Simulation summary

Within hybrid DFT (HSE06), AlB2-type yttrium diboride is found to have a cell parameter a of 3.286 Å and a unit cell dimension c of 3.851 Å. When it is measured, a = 3.298, c = 3.843 Å (hexagonal). dolomite (calcium magnesium dicarbonate) was studied in BEEF-vdW, where its cell parameter a equals 4.871 Å and its unit cell dimension c equals 16.342 Å. Experiment gives CaMg(CO3)2 (R-3) a = 4.84, c = 15.95 Å (dolomite). Within BLYP, AuCu3-type uranium trialuminide is found to have a cell parameter a of 4.349 Å. When it is measured, a = 4.28 Å (L1_2 (AuCu3 type)). disodium metasilicate (Na₂SiO₃) (space group Cmc2₁) was studied in PBE+D3, where its cell parameter a equals 10.509 Å, its lattice constant b equals 6.078 Å and its unit cell dimension c equals 4.813 Å. When it is measured, a = 10.43, b = 6.02, c = 4.81 Å (diffraction, on the paper's own axes). Within DFT-PBE, BaO₁₁V₆ (space group P6₃/mmc) is found to have a cell parameter a of 5.831 Å and a unit cell dimension c of 13.313 Å. GdRh₂Si₂ (space group I4/mmm) was studied in optB86b-vdW, where its cell parameter a equals 4.051 Å and its unit cell dimension c equals 10.010 Å. Measurements on it find a = 4.042, c = 9.986 Å (ThCr2Si2-type tetragonal, powder X-ray diffraction). YAG (yttrium aluminum garnet) (space group Ia3̄d) was studied in rev-vdW-DF2, where its cell parameter a equals 12.052 Å. When Y3Al5O12 (Ia-3d) is measured, a = 12 Å (cubic). chalcopyrite copper aluminium diselenide was studied in DFT (r2SCAN), where its cell parameter a equals 5.595 Å and its unit cell dimension c equals 11.049 Å. In the lab, CuAlSe2 (I-42d) shows a = 5.617, c = 10.92 Å (chalcopyrite, 298 K). Within DFT (r2SCAN), Ba₃Bi₂O₉Te (space group P3̄c1) is found to have a cell parameter a of 6.212 Å and a unit cell dimension c of 14.819 Å. Experimentally, it has a = 6.183, c = 14.864 Å (diffraction). Within hybrid DFT (HSE06), ferrous bromide (FeBr₂) (space group P3̄m1) is found to have a cell parameter a of 3.795 Å and a unit cell dimension c of 7.071 Å. Experimentally, FeBr2 (P-3m1) has a = 3.75 Å (CdI2 type). tetragonal perovskite barium titanium oxide was studied in AM05, where its cell parameter a equals 3.955 Å and its unit cell dimension c equals 4.086 Å. In the lab, it shows a = 4.01 Å. Within optB86b-vdW, PdSe (space group P42/mbc) is found to have a cell parameter a of 11.700 Å and a unit cell dimension c of 7.055 Å. Experiment gives it a = 11.565, c = 6.998 Å (153 K, diffraction).